First-principles data

At the PBE level, Ba₃Ti₃O₈ [C2/m] (uniaxial [100] strain of -1%) shows a calculated VBM–CBM gap of 0.00 eV.

At the rev-vdW-DF2 level, Zn₃PbO₄ [R3m] shows a formation energy from the elements of -1.41 eV per atom.

According to PBE, ordered In₀.₅Ga₀.₅As [P4̄m2] (fixed InGaP₂ cell) has a stiffness matrix element C33 of 121.9 GPa, a stiffness matrix element C44 of 41.45 GPa, a ν_H of 0.345, a longitudinal sound speed in the polycrystalline material of 4.781 km/s, a transverse elastic wave velocity in the polycrystal of 2.323 km/s and a Debye temperature from elastic constants of 271.2 K.

According to PBE, Pb₃Sn₂Se₂Te₃ [I4mm] (uniaxial [110] strain of -3%) has a ⟨ε_⊥⟩ of 0.431 %.

In the lab, CO2 (dry ice, Pa-3) shows a density of 1560 kg/m³. At the PBEsol level, CO2 [P3121] shows a crystallographic density D_x of 3.397 g/cm³, an avg. NN distance r_NN of 1.394 Å, a unit-cell parameter a of 4.028 Å, a lattice parameter c of 4.593 Å and a smallest separation between any carbon atom and another atom of 1.394 Å.

According to r2SCAN, Ga2AlN3 [P63mc] has an average volume per atom of 11.3 Å^3/atom.

According to PBEsol+U, BaSnTi₂O₆ [P4/mmm] (remark: doubtful) has an electron effective mass m* of 0.65 mₑ.

At the PBE level, CsInCl₂ [Cmcm] (applied [100]–[001] shear of +3%) shows a strain energy per atom of 0.129 meV atom⁻¹ and a shearing stress (τ) of 0.034 GPa.

According to PBEsol, La2Ni2Ga3Al [Amm2] has a near-Fermi-level density of states (DOS, window half-width ≈ 0.2 eV) of 0.695 states/eV per atom.

According to HSEsol, YAl₂N₃ [P3̄m1] has a calculated E_g (direct) of 2.550 eV.

When Au (Fm-3m) at ambient pressure is measured, the volume is 16.88 Å³/atom (293 K, diffraction). According to EAM (force field), fcc gold (under 16 GPa) has an average volume per atom of 16.4 Å^3/atom.

According to GFN1-xTB (tight binding), ruthenium dioxide [P4₂/mnm] (uniaxial [001] strain of -0.5%) has a strain energy per atom of 0.296 meV atom⁻¹ and a uniaxial normal stress (compression negative) of -1.319 GPa.

Experiment gives unstrained PtAl2 (Fm-3m) a volume of 17.20 Å³/atom (diffraction). At the MEAM (force field) level, fluorite-type platinum dialuminide (+1% (001) biaxial strain) shows an average volume per atom of 17.5 Å^3/atom.

In experiments on unstrained FeF2 (rutile, P42/mnm), a = 4.697, c = 3.309 Å and the density is 4.28 g/cm³. According to r2SCAN, rutile FeF2 [P42/mnm] (+2% biaxial strain in the (001) plane) has a unit-cell parameter a of 4.740 Å, a lattice parameter c of 3.259 Å, a crystallographic density D_x of 4.257 g/cm³, a minimum first-shell coordination distance d_min of Fe of 1.994 Å, a longest center-to-vertex distance in the Fe coordination polyhedron of 2.121 Å and a strain along the (001) plane normal of -2.136 %.

According to PBE+D3(BJ), NbW₂MoSe₈ [P6̄m2] ((0001) biaxial strain, ε_∥ = -4.5%, ε_⊥ = 0) has an avg. NN distance r_NN of 2.521 Å, a minimum first-shell coordination distance d_min of Se of 2.505 Å and a longest center-to-vertex distance in the Se coordination polyhedron of 2.552 Å.

In experiments on unstrained Al2Cu (Al2Cu type, I4/mcm), the band gap is 0 eV (a metal, no gap). According to LDA, fluorite-type Al₂Cu ((111) biaxial strain, ε_∥ = +1%, ε_⊥ = 0) has a calculated VBM–CBM gap of 0.00 eV.